First-principles data

formula; space group; system; expt.; method; remark; result
MgPt6Sn; P4/mmm, No. 123; neutral platinum-site vacancy (next to 4 Mg and 8 Pt), 32-atom cell; -; r2SCAN+rVV10; -; density of states within about 0.4 eV of the Fermi level 0.600 states/eV per atom
Rh2CuSi; Fm-3m; Zn substituting for Cu, 1 in 8; -; r2SCAN+rVV10; -; density of states within about 0.4 eV of the Fermi level 0.349 states/eV per atom
Pd7Ag5; Pmm2, No. 25; -; -; DFT-HSE06; -; density of states within about 0.4 eV of the Fermi level 0.497 states/eV per atom
Zr2Zn3Ga3; Pmmm, No. 47; silicon substitutional on gallium (next to 2 Ga, 6 Zn and 4 Zr), 1 in 12; -; DFT-r2SCAN; -; density of states within about 0.4 eV of the Fermi level 0.247 states/eV per atom
Ni9Ag2AuC3; P-3m1, No. 164; -; -; DFT-PBEsol; -; "density of states within about 0.4 eV of the Fermi level 0.809 states/eV per atom; spin polarisation near the Fermi level -6.63 %; largest spin moment on one atom 0.177 μB; energy of mixing from Ni3AuC and Ni3AgC in the Pm-3m structure -0.726 meV/atom"
ZrNbCN; Pmm2, No. 25; oxygen substitutional on nitrogen (next to 4 Nb and 2 Zr), 1 in 8; -; DFT-HSE06; -; density of states within about 0.4 eV of the Fermi level 0.223 states/eV per atom
LuPd2Si2; I4/mmm; -; -; optB88-vdW; -; density of states within about 0.4 eV of the Fermi level 0.484 states/eV per atom
Hf4Zr12AsP15; I4/mmm, No. 139; -; -; DFT-PBEsol; -; density of states within about 0.4 eV of the Fermi level 0.442 states/eV per atom
ScTaRuIr; F-43m; -; -; rMS-RPBEl; -; density of states within about 0.4 eV of the Fermi level 0.826 states/eV per atom
CoPtNi6; P-6m2, No. 187; -; -; BEEF-vdW; -; "density of states within about 0.4 eV of the Fermi level 1.475 states/eV per atom; spin polarisation near the Fermi level -69.42 %; largest spin moment on one atom 1.859 μB"
Cr3PdN; Pm-3m, No. 221; oxygen substitutional on nitrogen, 25% O; -; rMS-RPBEl; "not the ground state; doubtful"; density of states within about 0.4 eV of the Fermi level 1.191 states/eV per atom
Zr5BN4; I4/m; Ti substituting for Zr (next to 1 B and 5 N), 1 in 15; -; DFT-HSE06; -; density of states within about 0.4 eV of the Fermi level 0.231 states/eV per atom
Sr2InAs2; Cc, No. 9; neutral indium-site vacancy, 30-atom cell; -; DFT-PBEsol; -; density of states within about 0.4 eV of the Fermi level 0.221 states/eV per atom
Nb2AlC MAX phase; -; strontium substitutional on niobium, 1 in 16; -; DFT-HSE06; -; density of states within about 0.4 eV of the Fermi level 0.290 states/eV per atom
La2Ni3Zn5; P-4m2, No. 115; neutral native nickel interstitial, 30-atom cell; -; HISS; -; density of states within about 0.4 eV of the Fermi level 0.384 states/eV per atom
Au5Cu; P-62m, No. 189; neutral gold-site vacancy (next to 10 Au and 2 Cu), 36-atom cell; -; DFT-PBEsol; -; density of states within about 0.4 eV of the Fermi level 0.339 states/eV per atom
Pt2In3; P-3m1, No. 164; ruthenium substitutional on indium (6-fold site), 1 in 18; -; DFT-r2SCAN; -; density of states within about 0.4 eV of the Fermi level 0.366 states/eV per atom
MgNiSi; P4/nmm, No. 129; copper substitutional on nickel, 1 in 8; -; DFT-PBEsol; -; density of states within about 0.4 eV of the Fermi level 0.478 states/eV per atom
LaAlGe; P6_3/mmc, No. 194; neutral lanthanum-site vacancy (site 2 of 2), 48-atom cell; -; r2SCAN+SOC; -; density of states within about 0.4 eV of the Fermi level 0.297 states/eV per atom
YSc7; Fm-3m, No. 225; zirconium substitutional on yttrium, 1 in 4; -; DFT (LDA); -; density of states within about 0.4 eV of the Fermi level 1.845 states/eV per atom
layered perovskite Sr2VO4; -; tantalum substitutional on vanadium, 1 in 5; -; DFT-PBEsol; -; "density of states within about 0.4 eV of the Fermi level 0.247 states/eV per atom; spin polarisation near the Fermi level 75.35 %; net spin moment of the cell 4.281 μB; largest spin moment on one atom 0.810 μB"
Al4Hf2ZrC6; R-3m; Zn substituting for Al (site 1 of 2), 1 in 16; -; DFT-HSE06; -; density of states within about 0.4 eV of the Fermi level 0.114 states/eV per atom
MoP2; Cmc2_1, No. 36; gold substitutional on molybdenum, 1 in 12; -; DFT-PBEsol; -; density of states within about 0.4 eV of the Fermi level 0.233 states/eV per atom
La2ScZn3Ga4; C222; Ag substituting for Zn (4-fold site), 1 in 9; -; HISS; -; density of states within about 0.4 eV of the Fermi level 0.305 states/eV per atom
Sr2CuFeO3S; P4/nmm, No. 129; -; ordered moment 3.42 μB (for Fe, 1.5 K, neutron powder diffraction); PBEsol+SOC; -; "density of states within about 0.4 eV of the Fermi level 0.372 states/eV per atom; largest spin moment on one atom 3.495 μB; largest orbital moment on one atom, in size 0.066 μB"
HfZrCr4; F-43m; -; -; DFT-PBEsol; -; density of states within about 0.4 eV of the Fermi level 0.791 states/eV per atom
Ca2Ni2GaC; Immm, No. 71; neutral gallium-on-calcium antisite, 24-atom cell; -; r2SCAN+rVV10; -; density of states within about 0.4 eV of the Fermi level 0.395 states/eV per atom
In13Bi3; Amm2, No. 38; neutral hydrogen interstitial, 32-atom cell; -; DFT-r2SCAN; doubtful: it relaxed to a cell whose proportions differ from the given one's by over 8%; density of states within about 0.4 eV of the Fermi level 0.427 states/eV per atom
TiRuPtAl; P4mm, No. 99; manganese substitutional on titanium, 1 in 8; -; DFT-r2SCAN; -; "density of states within about 0.4 eV of the Fermi level 0.374 states/eV per atom; spin polarisation near the Fermi level 4.61 %; net spin moment of the cell 5.11 μB; largest spin moment on one atom 4.123 μB"
SrHfCu4Al2; P-6m2, No. 187; neutral native strontium interstitial, 32-atom cell; -; DFT-HSE06; -; density of states within about 0.4 eV of the Fermi level 0.321 states/eV per atom
PbO2; Pnma, No. 62; -; -; rVV10; doubtful: the average over energy may be far from the value at the Fermi level itself, and can even change the other way; density of states within about 0.4 eV of the Fermi level 0.553 states/eV per atom
TiNbW2Al12; Pmmm, No. 47; neutral niobium-on-tungsten antisite, 32-atom cell; -; DFT-HSE06; -; density of states within about 0.4 eV of the Fermi level 0.154 states/eV per atom